Simulation summary

HSE12 run on PtPd in P-6m2, (11-20) surface, 4.1 Å film finished: theoretical electronic band gap = 0.00 eV
HISS run on (010) monoclinic BrCl₄Na₅ surface in C2/m, 8.0 Å slab finished: theoretical electronic band gap = 5.86 eV
HSE06 hybrid DFT run on trigonal Cu₂Li₁₄O₉ in P3̄ (remark: doubtful) finished: theoretical electronic band gap = 2.47 eV
r2SCAN meta-GGA run on (112̄0) trigonal Co₄FeNi surface in P3m1, 3.7 Å slab finished: theoretical electronic band gap = 0.00 eV
DD-PBE0 run on Br4I3Cl in Imm2 finished: theoretical electronic band gap = 1.99 eV
HISS run on tetragonal Bi₂CuU in P4/nmm (remark: not the ground state) finished: theoretical electronic band gap = 0.00 eV
HSE06 hybrid DFT run on tetragonal gadolinium niobate (GdNbO₄) in I4₁/amd finished: theoretical electronic band gap = 5.61 eV [measured: GdNbO4 (monoclinic fergusonite, C2/c): band gap 4.93 eV (powder, UV-vis diffuse reflectance)]
HSE06 hybrid DFT run on Pd6Ge2Sb in P-62m, (10-10) surface, 18.5 Å film finished: theoretical electronic band gap = 0.00 eV
HSEsol run on trigonal F₆Li₂Te in P3̄1m finished: theoretical electronic band gap = 5.39 eV
r2SCAN meta-GGA run on (110) orthorhombic ClF₃PdRb₂ surface in Amm2, 8.9 Å slab finished: theoretical electronic band gap = 1.76 eV
DFT (PBEsol) run on (101̄0) hexagonal InLaPd surface in P6̄2m, 19.7 Å slab finished: theoretical electronic band gap = 0.00 eV
HSE06 hybrid DFT run on CsYbS2 in R-3m, (11-20) surface, 4.0 Å film (remark: 4f levels left out) finished: theoretical electronic band gap = 3.90 eV
r2SCAN+rVV10 run on (010) monoclinic O₆SbScSr₂ surface in P2₁/c, 11.4 Å slab finished: theoretical electronic band gap = 2.78 eV
TM run on (010) orthorhombic GePdY₂ surface in Amm2, 7.7 Å slab finished: theoretical electronic band gap = 0.00 eV
HSE06 hybrid DFT run on monoclinic AsPRh in P2₁/c finished: theoretical electronic band gap = 1.01 eV
r2SCAN+SOC run on tetragonal Ba₃Mg₂Zn in P4/mmm finished: theoretical electronic band gap = 0.00 eV
DFT (PBEsol) run on ZrCu2Sn in P63/mmc, (10-10) surface, 3.7 Å film finished: theoretical electronic band gap = 0.00 eV
r2SCAN meta-GGA run on NbPd2 in I4/mmm, (110) surface, 7.1 Å film finished: theoretical electronic band gap = 0.00 eV
HSE06 hybrid DFT run on (110) tetragonal FePtTi₂ surface in P4/mmm, 8.1 Å slab finished: theoretical electronic band gap = 0.00 eV
HSE06 hybrid DFT run on SrLa5Ag6, (010) film, about 8 Å thick ({110} on the underlying cubic axes) finished: theoretical electronic band gap = 0.00 eV
HISS run on (100) tetragonal Al₄InP₅ surface in I4̄, 4.4 Å slab finished: theoretical electronic band gap = 1.70 eV
DFT (PBEsol) run on trigonal Cl₆LiTiTl₂ in P3̄m1 finished: theoretical electronic band gap = 0.00 eV
r2SCAN+D3(BJ) run on orthorhombic Cs₂PdSe₂ in Pbam finished: theoretical electronic band gap = 1.16 eV
HSE06 hybrid DFT run on CaPtAuAl2 in P4/nmm, (100) surface, 6.4 Å film finished: theoretical electronic band gap = 0.00 eV
DD-RSH-CAM run on YAgSnPbS4 in P2/m finished: theoretical electronic band gap = 1.21 eV
rSCAN run on tetragonal AsIMg₄Se₂ in I4̄ finished: theoretical electronic band gap = 2.39 eV
r2SCAN+SOC run on monoclinic Ag₂W₅ in C2/m finished: theoretical electronic band gap = 0.00 eV
HSE06 hybrid DFT run on (010) orthorhombic Al₃Cu₂HfNiSc₂ surface in Amm2, 6.0 Å slab finished: theoretical electronic band gap = 0.00 eV
TASK run on monoclinic tin(II) monofluorophosphate (SnPO₃F) in P2₁/c, 2D sheet, 1 ML finished: theoretical electronic band gap = 5.62 eV
TASK run on AlBAs2 in R3m, (11-20) surface, 3.7 Å film finished: theoretical electronic band gap = 1.70 eV
r2SCAN meta-GGA run on (101) tetragonal LaOPZn surface in P4/nmm, 3.6 Å slab finished: theoretical electronic band gap = 2.12 eV [measured: bulk LaOPZn (P4/nmm): band gap 1.5 eV (approximate)]
rMS-RPBEl run on (100) orthorhombic C₂GeSi surface in Ama2, 5.3 Å slab finished: theoretical electronic band gap = 0.44 eV